Calculated properties

compound & symmetry & system & theory & remark & result & experiment \\
\hline
AlB$_3$N$_4$ & P-4m2 & +3% biaxial (110) strain at constant perpendicular cell length & PET-OMat-S (machine-learned potential) & - & ΔE vs. the undeformed cell 27.69 meV atom⁻¹; average in-plane stress (σ$_{xx}$ + σ$_{yy}$)/2 (tensile > 0) 20.01 GPa & - \\
Pt2Ru3 & I4/mmm & +1.6% biaxial strain in the (001) plane, other dimensions held & DFT (PBE) & - & D(E) averaged from about 0.2 eV below to about 0.2 eV above E$_F$ 1.221 states/eV per atom; ΔE vs. the undeformed cell 14.15 meV atom⁻¹; average in-plane stress (σ$_{xx}$ + σ$_{yy}$)/2 (tensile > 0) 9.499 GPa & - \\
double perovskite Ba2ScTaO6 & Fm-3m & - & DFT (PBEsol) & - & min. optical phonon freq. at Γ (imag. as negative) 85.90 1/cm; mean electronic dielectric constant ε$_∞$ 5.030; direction-averaged n(0) 2.243; Δn (n$_e$ − n$_o$) 0.000 & - \\
CrHI & P6$_3$/mmc & using the VHI cell parameters & BLYP & - & D(E) averaged from about 0.2 eV below to about 0.2 eV above E$_F$ 0.267 states/eV per atom; spin polarization around the Fermi energy 100 %; maximum atom-resolved spin moment 3.711 μB & - \\
NaBiZr2O6 & Amm2 & - & WC & doubtful: it includes the strain energy of another functional's geometry & formation energy per atom -2.62 eV per atom & - \\
Br1 Na2 P1 Pb1 & Cmmm, orthorhombic & - & DFT (r2SCAN) & - & atomic volume 28.7 Å3/atom & - \\
FeCo$_2$Ni & P-6m2 & - & SevenNet-l3i5 (machine-learned potential) & - & bulk modulus B 431 GPa & - \\
Ba$_2$BiTaO$_6$ & Pmm2 & - & DFT (PBE) & - & electron effective mass m* 1.15 mₑ & - \\
ordered In$_{0.5}$Al$_{0.5}$Sb & R-3m & - & DFT (r2SCAN) & - & atomic volume 25.9 Å3/atom & - \\
rhombohedral lanthanum aluminum oxide & - & - & PET-OMAD-S (machine-learned potential) & - & atomic volume 11.0 Å3/atom & volume = 10.85 Å³/atom (diffraction) \\
tetragonal Bi1 Br2 F2 Na1 & P4mm, No. 99 & +2% (001) biaxial strain & DFT (PBEsol) & - & min. optical phonon freq. at Γ (imag. as negative) 19.83 1/cm & - \\
BaCuGaP2 & I-4m2 & +1% uniaxial strain along [100], other dimensions held & DFT (PBEsol) & doubtful & D(E) averaged from about 0.2 eV below to about 0.2 eV above E$_F$ 0.117 states/eV per atom; stress along the uniaxial loading direction (positive for tension) 1.385 GPa & - \\
Pb$_2$OS & P-4m2 & - & DFT (LDA) & - & min. optical phonon freq. at Γ (imag. as negative) -122.5 1/cm & - \\
hcp magnesium metal & P6$_3$/mmc & hcp (A3) input geometry & TPSS & - & D(E) averaged from about 0.2 eV below to about 0.2 eV above E$_F$ 0.417 states/eV per atom & - \\
Tl$_3$AsSe$_2$S & Cm & (001) biaxial strain, ε = +1.5% & DFT (PBEsol) & doubtful: the gap is so narrow that the bands may be inverted & hole effective mass (harmonic mean over directions) 0.281 mₑ & - \\
Ba$_2$ZrTiO$_6$ & Pmm2 & [100] axis strained uniaxially by -1.6% & DFT (PBEsol) & doubtful & hole effective mass (harmonic mean over directions) 1.226 mₑ & - \\